First-principles data

compound, space group, case, method, remark, result, measured
4H-barium manganese trioxide, -, -, r²SCAN+U, -, formation energy per atom -2.53 eV/atom, -
monoclinic CrO(SO4), C2/c, -, r²SCAN+U, -, average volume per atom 11.1 Å³/atom, -
HfTa2O7, P212121, -, r²SCAN+rVV10, -, calculated direct gap E_g^dir 3.60 eV, -
triclinic Cu2PtRuO5, P1, -, r²SCAN, -, average volume per atom 11.6 Å³/atom, -
rhombohedral Mg3RuSn, R-3m, -, r²SCAN+rVV10, -, formation energy per atom -0.06 eV/atom, -
monoclinic TiAg5Hg, P2/m, -, r²SCAN, the magnetic order is undecided, maximum magnetic moment on an individual atom 1.01 μB; magnetic polarization J 0.00 T; absolute value of the spin polarization at E_F 0.00 %; E(lowest non-FM order) − E(FM) -3 meV per magnetic atom, -
trigonal K3Sr7V3O12(SO4)3F2, P3, start: r²SCAN, G₀W₀@r²SCAN, -, "minimum direct gap from r²SCAN-based G₀W₀ 7.26 eV; energy difference between the lowest direct and fundamental quasiparticle gaps (G₀W₀, r²SCAN starting point) 0.00 eV", -
monoclinic Li2Ti2VN5, C2/c, -, r²SCAN, -, mass density 3.60 g cm⁻³; energy above the lowest-energy combination of other phases 14 meV/atom; atomization energy per atom 5.48 eV/atom, -
Co8B, Fm-3m, (211) surface, r²SCAN, -, E_surf 2.36 J/m^2, -
orthorhombic PdGeS3, Pnnm, -, HSE06, -, calculated bandgap energy 2.30 eV, -
cubic NaFePd6 (1 1 0), Fm-3m, -, r²SCAN, -, electron work function 4.06 eV, -
orthorhombic Ta2ON2, Imm2, -, r²SCAN, -, magnetization M 0.00 μ_B/atom, -
Ba5Sb2Te4, R-3m, -, HSE06 with spin-orbit coupling, -, calculated bandgap energy 0.00 eV, -
tetragonal NiPd5Te, P4/mmm, -, r²SCAN, -, formation energy per atom -0.13 eV/atom, -
cubic ordered Ge0.5Si0.5H (2 1 1), P2_13, -, r²SCAN, may be polar, E_surf 0.73 J/m^2, -
CuB2O4, I-4, "double counting: following, bands: r2scan, kelvin: 600", "r²SCAN+DMFT at 600 K, paramagnetic", -, PM-phase electronic gap within DMFT 4.2 eV; largest long-lived local moment along one axis in paramagnetic DMFT 0.90 μB; largest DMFT instantaneous local moment m_inst along the spin quantisation axis 0.96 μB, "CuB2O4 (I-42d): optical gap = 4.0 eV (roughly, the edge of charge-transfer absorption, at an unstated temperature)"
monoclinic Zn2ZrS4, Cm, -, r²SCAN+rVV10, -, mass density 4.04 g cm⁻³; energy above the lowest-energy combination of other phases 17 meV/atom; atomization energy per atom 4.40 eV/atom, -
hexagonal TiNb3Te6, P6_322, -, r²SCAN, -, formation energy per atom -0.63 eV/atom, -
hexagonal Ni2Mo3O8, P6_3mc, -, r²SCAN+U, -, formation energy per atom -1.67 eV/atom, -
trigonal GeV2S7, P-3m1, -, r²SCAN+rVV10, -, maximum magnetic moment on an individual atom 0.99 μB; magnetic polarization J 0.00 T; absolute value of the spin polarization at E_F 0.00 %; E(lowest non-FM order) − E(FM) -51 meV per magnetic atom, -
trigonal Fe2Ga3, P-3m1, -, r²SCAN, -, bulk modulus B 108 GPa, -
triclinic Zn4CO, P1, -, r²SCAN, -, average volume per atom 13.7 Å³/atom, -
monoclinic Ti2RuO7, Cm, -, r²SCAN+rVV10, the magnetic order is undecided, magnetization M 0.14 μ_B/atom, -
monoclinic LaScC2, Pm, -, r²SCAN+rVV10, -, average volume per atom 17.6 Å³/atom, -